Simulation summary

Ru2FeSn [#225] by BLYP → mean Fermi velocity 3.751 10⁵ m/s, largest spin moment on one atom 3.187 μB [lab value: ordered moment 3.16 μB (for Fe, at 15 K, by neutron diffraction, on a powder)]
VNbCB [#160] by DFT-r2SCAN → mean Fermi velocity 3.844 10⁵ m/s
Zr2CSi [#25] by DFT (LDA) → mean Fermi velocity 2.585 10⁵ m/s
Bi2Zn [#139] by PBE+D3(BJ) (remark: doubtful) → mean Fermi velocity 10.07 10⁵ m/s
LiZn [#221] by LAK (remark: doubtful) → mean Fermi velocity 11.27 10⁵ m/s
TlAlBi2 [P4/mmm] by SCAN (remark: doubtful) → mean Fermi velocity 6.509 10⁵ m/s
Se [#12], at 1 gigapascals by DFT (LDA) → mean Fermi velocity 5.634 10⁵ m/s
HgPbSTe [P4/mmm], at 1.5 GPa by DFT-PBE → mean Fermi velocity 6.466 10⁵ m/s
HfSi [#65], with the lattice vectors of TiSi by DFT-PBEsol → mean Fermi velocity 7.078 10⁵ m/s
NbN [Fm-3m] by DFT-PBE → mean Fermi velocity 8.641 10⁵ m/s
Ag [Fm-3m] by DFT-PBEsol → mean Fermi velocity 14.19 10⁵ m/s, shear modulus (Hill average) 34.93 GPa, Young's modulus (Hill average) 95.47 GPa, elastic constant C11 144.0 GPa, elastic constant C12 107.0 GPa, elastic constant C44 53.36 GPa [lab value: shear modulus 30.3 GPa (fcc), Young's modulus 75.8 GPa (fcc), C11 122.2 GPa (fcc, single crystal, 298 K, adiabatic), C12 89.4 GPa (single crystal), C44 46.1 GPa (A1, single crystal, 298 K, adiabatic)]
CsCl-type MgPd by DFT (LDA) (remark: doubtful) → mean Fermi velocity 6.246 10⁵ m/s
L12 Ni3Pd [Pm-3m] by DFT-PBEsol (remark: doubtful) → mean Fermi velocity 2.450 10⁵ m/s
GePb3 [#115], at 2 gigapascals by DFT-PBE (remark: doubtful) → mean Fermi velocity 5.840 10⁵ m/s
Au [#229] by AM05 → mean Fermi velocity 14.07 10⁵ m/s
Ca3Pb [#221], uniaxially strained by +1.6% along [001], zero transverse strain by DFT-PBEsol → mean Fermi velocity 2.444 10⁵ m/s, energy relative to the unstrained cell 1.293 meV/atom, uniaxial stress, positive in tension 0.828 GPa